{"compound": "monoclinic MnI2", "space_group": "C2/m", "system": "uniaxial [010] strain of +0.8%", "method": "DFT (PBE)", "theoretical Eg [eV]": 1.29, "measured": "MnI2 (P-3m1): band gap = 4.4 eV (film, 1 layer, scanning tunnelling microscopy and spectroscopy)"}
{"compound": "monoclinic Ni3RuGe3Si", "space_group": "Pm", "system": "+2.4% biaxial strain parallel to (001)", "method": "DFT (PBEsol)", "electronic density of states near the Fermi level (within about 0.2 eV) [states/eV per atom]": 0.337, "ΔE vs. the undeformed cell [meV atom⁻¹]": 12.28, "mean biaxial stress (tension positive) [GPa]": 6.108}
{"compound": "InBa2NbO6", "space_group": "P4/mmm", "system": "at 1.5 GPa", "method": "PBE0", "theoretical Eg [eV]": 2.02}
{"compound": "cubic Zn3P2", "space_group": "Pn-3m", "method": "PBE+D3(BJ)", "formation energy [eV per atom]": 0.03, "measured": "Zn3P2 (P42/nmc): formation enthalpy = -165.3 kJ/mol (298 K)"}
{"compound": "Zr6Al2CO", "space_group": "C2/m", "system": "+1.2% biaxial strain in the (001) plane", "method": "DFT-LDA", "atomic volume [Å3/atom]": 17.1}
{"compound": "rhombohedral GaInO3", "space_group": "R-3", "system": "+1.6% biaxial strain parallel to (0001)", "method": "DFT (PBEsol)", "ΔE vs. the undeformed cell [meV atom⁻¹]": 6.268, "mean biaxial stress (tension positive) [GPa]": 5.766}
{"compound": "trigonal GeSi2", "space_group": "P-3m1", "system": "uniaxial [1-100] strain of -2.4%", "method": "rSCAN", "directional harmonic mean hole mass ⟨1/mh*⟩⁻¹ [m_0]": 0.178, "ΔE vs. the undeformed cell [meV atom⁻¹]": 6.350, "axial stress under uniaxial loading (tensile positive) [GPa]": -4.025}
{"compound": "triclinic FeTlO2F2", "space_group": "P-1", "method": "PBE+U", "net magnetic moment μ [μB/atom]": 0.00}
{"compound": "hexagonal NiNb3Se6", "space_group": "P6322", "method": "SCAN", "remark": "not the ground state", "electronic density of states near the Fermi level (within about 0.4 eV) [states/eV per atom]": 0.374, "spin polarization near EF [%]": 13.73, "largest atomic spin magnetic moment [μB]": 1.110}
{"compound": "AuScZn2", "space_group": "Fm-3m", "system": "on the lattice of AuAgZn2", "method": "r2SCAN meta-GGA", "electronic density of states near the Fermi level (within about 0.2 eV) [states/eV per atom]": 0.277, "⟨vF⟩ [10⁵ m/s]": 6.947}
{"compound": "monoclinic Ag3NbLi4O8", "space_group": "C2/m", "system": "with the lattice vectors of Li4NbCu3O8", "method": "DFT (PBEsol)", "mean distance to the closest neighbouring atom [Å]": 2.003, "mean first-shell distance at the Ag site [Å]": 2.148}
{"compound": "ordered GeS0.5Se0.5", "system": "nanosheet, with the lattice vectors of Sn2SSe", "method": "DFT (PBEsol)", "VBM depth below vacuum [eV]": 5.27}
{"compound": "ordered In0.75Ga0.25Te", "system": "nanosheet, biaxial strain ε∥ = +4.5%", "method": "BLYP", "theoretical Eg [eV]": 0.61}
{"compound": "rhombohedral Cu4MgO5", "space_group": "R-3m", "method": "MACE-MPA-0 (machine-learned potential)", "formation energy [eV per atom]": -0.98}
{"compound": "orthorhombic Al6Ni3Rh2Ru", "space_group": "Pmm2", "method": "SevenNet-0 (machine-learned potential)", "remark": "without LO-TO splitting", "highest Γ-point phonon frequency [1/cm]": 376}
{"compound": "trigonal ReMoS3Se", "space_group": "P3m1", "system": "+1% biaxial strain parallel to (0001)", "method": "rev-vdW-DF2", "electronic density of states near the Fermi level (within about 0.2 eV) [states/eV per atom]": 0.450}